Calculated properties

Task: estimate the PBE+D3(BJ) result for an atomically thin sheet of Be₂PI (R3m, rhombohedral) (1-layer-thick film).
Answer: formation energy per atom -0.2 eV atom⁻¹

Q: What does DFT (PBE) give for TaNbC₂ (C2/m, monoclinic)?
A: The formation energy per atom is -0.7 eV atom⁻¹.

Q: What does rev-vdW-DF2 give for WMoS₃Te (Pm, monoclinic)?
A: The formation energy per atom is -0.8 eV atom⁻¹.

Q: What does DFT (PBEsol) give for K2TaNbO6 (I4mm)?
A: The formation energy per atom is -2.7 eV atom⁻¹.

As measured, MgTe (P63mc) has a formation enthalpy of -208 kJ/mol (powder, tabulated experimental enthalpy).
Q: What does PET-OMAD-S+D3(BJ) (machine-learned potential) give for wurtzite MgTe (P63mc)?
A: The formation energy per atom is -0.8 eV atom⁻¹.

Q: What does DFT-LDA give for an atomically thin sheet of SnBiSbTe₄ (R3m, rhombohedral) (1-layer-thick film)?
A: The formation energy per atom is -0.1 eV atom⁻¹.

Task: estimate the DFT (r2SCAN) result for GeSi2C2Sn (P3m1).
Answer: formation energy per atom 0.4 eV atom⁻¹

Task: estimate the r2SCAN+D3(BJ) result for Ga₆AsP₃Sb₂ (P1, triclinic) (remark: doubtful: it includes the strain energy of another functional's geometry).
Answer: formation energy per atom -0.4 eV atom⁻¹

Task: estimate the PBE+D3(BJ) result for KInTe₂ (I4/mcm, tetragonal).
Answer: formation energy per atom -0.7 eV atom⁻¹

Task: estimate the DFT (PBE) result for LaFeSi (P4/nmm, tetragonal) (remark: doubtful: it includes the strain energy of another functional's geometry).
Answer: formation energy per atom -0.6 eV atom⁻¹

Q: What does PBEsol+D3(BJ) give for an atomically thin sheet of CdCl₂ (R3̄m, rhombohedral) (1-layer-thick film) (remark: doubtful: it includes the strain energy of another functional's geometry)?
A: The formation energy per atom is -1.1 eV atom⁻¹.

Experimentally, CdSO4 (Pmn21) has a formation enthalpy of -933 kJ/mol (orthorhombic, 298 K).
Task: estimate the SevenNet-0 (machine-learned potential) result for alpha-CdSO₄.
Answer: formation energy per atom -1.4 eV atom⁻¹

Task: estimate the PET-OMat-S (machine-learned potential) result for Re₂Ni₄GaAl (C2/m, monoclinic).
Answer: formation energy per atom 0.0 eV atom⁻¹

Q: What does DFT (r2SCAN) give for Ti₃NbN₄ (Cmmm, orthorhombic)?
A: The formation energy per atom is -1.8 eV atom⁻¹.

In the lab, MgSiO3 (enstatite, Pbca) shows a formation enthalpy of -1550 kJ/mol (298 K).
Q: What does DFT (PBEsol) give for MgSiO3 (R3c) (remark: doubtful: it includes the strain energy of another functional's geometry)?
A: The formation energy per atom is -2.6 eV atom⁻¹.

Q: What does PET-OMat-S (machine-learned potential) give for TiNiGeV (Pmn2₁, orthorhombic)?
A: The formation energy per atom is -0.3 eV atom⁻¹.

Q: What does WC give for TaV2NbO10 (Amm2)?
A: The formation energy per atom is -2.5 eV atom⁻¹.

Q: What does DFT-LDA give for CrWMo2O12 (P4) (remark: doubtful: it includes the strain energy of another functional's geometry)?
A: The formation energy per atom is -2.2 eV atom⁻¹.

In the lab, CaSi2 (R-3m) shows a formation enthalpy of -151 kJ/mol (C12, 298 K).
Q: What does PET-MAD-S 1.6 (machine-learned potential) give for hR6-CaSi₂?
A: The formation energy per atom is -0.4 eV atom⁻¹.

Task: estimate the DFT (r2SCAN) result for BaSrBiSb₅ (P4/mmm, tetragonal) (remark: doubtful: it includes the strain energy of another functional's geometry).
Answer: formation energy per atom -0.4 eV atom⁻¹

Task: estimate the DFT (PBE) result for TaNb₂CN₂ (Imm2, orthorhombic) (remark: doubtful: it includes the strain energy of another functional's geometry).
Answer: formation energy per atom -1.0 eV atom⁻¹

Task: estimate the PBE+D3(BJ) result for NaLiAg₆I₈ (F4̄3m, cubic) (remark: doubtful: it includes the strain energy of another functional's geometry).
Answer: formation energy per atom -0.6 eV atom⁻¹

When GaN (P63mc) is measured, the formation enthalpy is -160 kJ/mol.
Q: What does DFT (PBE) give for hexagonal GaN?
A: The formation energy per atom is -0.5 eV atom⁻¹.

Task: estimate the DFT (PBE) result for LaYTe₆ (Amm2, orthorhombic) (remark: doubtful: it includes the strain energy of another functional's geometry).
Answer: formation energy per atom -1.0 eV atom⁻¹

Task: estimate the DFT (PBEsol) result for PbMg₅S₂Se₄ (Cm, monoclinic).
Answer: formation energy per atom -1.1 eV atom⁻¹

Q: What does SevenNet-0 (machine-learned potential) give for Ga₃AlP₃As (R3m, rhombohedral)?
A: The formation energy per atom is -0.5 eV atom⁻¹.

Experimentally, ZrN (Fm-3m) has a formation enthalpy of -87 kcal/mol (298 K).
Q: What does DFT (PBE) give for B1 ZrN?
A: The formation energy per atom is -1.8 eV atom⁻¹.

Q: What does optB88-vdW give for an atomically thin sheet of Ge₂Sb₄SeTe₇ (Cm, monoclinic) (1-layer-thick film) (remark: doubtful: it includes the strain energy of another functional's geometry)?
A: The formation energy per atom is -0.1 eV atom⁻¹.

Task: estimate the DFT (PBEsol) result for Y2Al3InN6 (C2/m).
Answer: formation energy per atom -1.1 eV atom⁻¹

Task: estimate the DFT (PBEsol) result for MnCoB₄ (Pmm2, orthorhombic).
Answer: formation energy per atom -0.3 eV atom⁻¹

In the lab, CdS (P63mc) shows a formation enthalpy of -144.3 kJ/mol (wurtzite, 298 K).
Q: What does PBE+D3(BJ) give for wurtzite CdS (P63mc)?
A: The formation energy per atom is -0.7 eV atom⁻¹.

Q: What does WC give for In₅AlAs₅P (Pmm2, orthorhombic) (remark: doubtful: it includes the strain energy of another functional's geometry)?
A: The formation energy per atom is -0.2 eV atom⁻¹.